DFT results

Compound & Space group & System & Theory & Result & expt. \\
\hline
KInW2O8 & P-3m1 & - & GGA-PBEsol & volume per atom 18 A^3/atom & KInW2O8 (P-3c1): volume = 17.56 Å³/atom (diffraction) \\
Pd$_2$V & Immm & uniaxially strained by -1.6% along [001] & HSE & computed band gap E$_g$ 0.0 eV & - \\